DFT results

GGA-PBEsol predicts that Pd5Sn (Pmmn) has a lowest optical phonon at the zone centre (negative if imaginary) of 51.21 cm⁻¹.
HSE gives Ba2ZnBi2 (Ibam) (+1.2% uniaxial strain along [010]) a lattice constant a of 7.334 Å, a lattice constant b of 14.63 Å, a lattice constant c of 7.129 Å, a density of 6.583 g/cm³, a mean distance to the nearest neighbour of 3.088 Å and a shortest distance from Ba to its first shell of neighbours of 3.420 Å. Experiment gives Ba2ZnBi2 (Ibam) a = 7.28, b = 14.325, c = 7.089 Å (200 K, diffraction, on the paper's own axes).
WC gives TaW2Ru (Fm-3m) a volume of 15.6 Å³ per atom.
HSEsol predicts that BaEr2NiO5 (Immm) has a largest spin moment on one atom of 2.973 μB. Measurements on it find an ordered moment of 7.9 μB (for Er, 4 K, neutron powder diffraction).
AM05 gives Cs2Te3 (Cmc2_1) a hole mass (harmonic mean over directions) of 1.151 m_e.
HSE03 gives WTe2 (P-6m2) (-0.5% biaxial strain in the (0001) plane) a computed smallest direct gap of 1.311 eV.
r²SCAN gives VCd3 (Pm-3m) a magnetic moment of 0.76 μB per atom.
vdW-DF3-opt1 predicts that TiTe2 (P63/mmc) has a bulk modulus of 36 GPa. In the lab, TiTe2 (1T, CdI2-type trigonal, P-3m1) shows a bulk modulus of 28.6 GPa (powder, high-pressure synchrotron XRD).
r²SCAN0 predicts that sulfur (P3_221) (at a pressure of 1 GPa) has a computed smallest direct gap of 4.188 eV.
SCAN+rVV10 predicts that ScInAl2N4 (Cmmm) (remark: doubtful: it includes the strain energy of another functional's geometry) has a formation energy of -1.09 eV per atom.
WC gives ScPt2Cd (P4/mmm) (at a pressure of 5 GPa) a density of states within about 0.2 eV of the Fermi level of 0.278 states/eV per atom and a mean Fermi velocity of 7.709 10⁵ m/s.
HSE gives ZrFeCoGa (F-43m) a computed smallest direct gap of 1.087 eV.
PET-OMat-S (machine-learned potential) predicts that GdMnRuPb2 (I-4m2) has a volume of 23.0 Å³ per atom.
GGA-PBEsol predicts that LiCd2GaS4 (I-4) has a density of 4.049 g/cm³, a mean distance to the nearest neighbour of 2.358 Å, a lattice constant a of 5.595 Å, a lattice constant c of 11.26 Å and a mean distance from the S site to its 4 nearest neighbours of 2.432 Å.
r²SCAN+D3(BJ) predicts that demicheleite-(I) (bismuth sulfoiodide) has an electron effective mass of 0.36 electron masses.
GAM gives Ga2Al2NAs3 (P-4m2) an onset of strong absorption (10 per μm) of 1.753 eV, a reflectance at 589 nm of 31.67 %, a refractive index at 589 nm of 3.424, an extinction coefficient at 589 nm of 0.687, a refractive index at 193 nm of 1.399 and an extinction coefficient at 193 nm of 2.591.
r²SCAN predicts that Zr2AuAg (Pmma) has a formation energy of -0.38 eV per atom.
SevenNet-l3i5+D3(BJ) (machine-learned potential) predicts that C8H21NO4S (P-1) (remark: doubtful: the cell isn't fully relaxed) has a formation energy of -0.44 eV per atom.
HSE predicts that Cu2ZnGeS4 (Ama2) (-3% biaxial strain in the (001) plane, other dimensions held) has an onset of strong absorption (10 per μm) of 3.008 eV, a reflectance at 589 nm of 21.59 %, a refractive index at 589 nm of 2.735, an extinction coefficient at 589 nm of 0.049, a refractive index at 193 nm of 2.716 and an extinction coefficient at 193 nm of 1.312. Experiment gives unstrained Cu2ZnGeS4 (I-4) a refractive index of 2.65 (at 886 nm, variable-angle spectroscopic ellipsometry).
HSE12 gives HfTiNbPb (P4mm) an elastic Debye temperature of 284.9 K.
HSE predicts that Mg3Pt3Zn2 (Immm) (remark: doubtful: it includes the strain energy of another functional's geometry) has a formation energy of -0.78 eV per atom.
GGA-PBEsol gives BaSrZr2O6 (P4mm) (on the lattice of BaSrTi2O6) a hole mass (harmonic mean over directions) of 0.616 m_e.
r²SCAN+D4 gives CsRb3P2Br10 (Pmm2) (remark: doubtful) an electron effective mass of 0.64 electron masses.
DD-r²SCANH predicts that ZrTeFI (P1) has a computed band gap of 1.70 eV.
MACE-MPA-0 (machine-learned potential) predicts that CaMgPb2P4 (Aem2) has a bulk modulus of 44 GPa.
HSE predicts that Cu2CdSnSeTe3 (Cm) (-3% uniaxial deformation along [100]) has a computed band gap of 0.54 eV.
LDA gives BaHfSb2O8 (C2/m) (+1.5% biaxial strain in (001), no Poisson relaxation) (remark: doubtful) a hole mass (harmonic mean over directions) of 3.545 m_e.
GGA-PBEsol gives Ce2CN2O2 (P-3m1) a magnetic moment of 0.29 μB per atom.
r²SCAN predicts that WCr2PtC (P4/mmm) (+1% (001) biaxial strain) has a density of states within about 0.4 eV of the Fermi level of 0.689 states/eV per atom, a largest spin moment on one atom of 1.967 μB, an energy relative to the unstrained cell of 4.083 meV/atom and a mean in-plane stress, positive in tension of 4.869 GPa.
vdW-DF-C09 predicts that SrY2F8 (P4/mmm) has an elastic constant C33 of 103.7 GPa, an elastic constant C44 of 28.24 GPa, a Poisson's ratio (Hill average) of 0.275, a longitudinal speed of sound in a polycrystal of 5.405 km/s, a transverse speed of sound in a polycrystal of 3.012 km/s and an elastic Debye temperature of 403.3 K.
r²SCAN predicts that Fe9Mo3Co2 (Amm2) (remark: doubtful) has a magnetic moment of 1.80 μB per atom.
optB86b-vdW predicts that Ba2I3Br (P-3m1) has a computed band gap of 2.62 eV.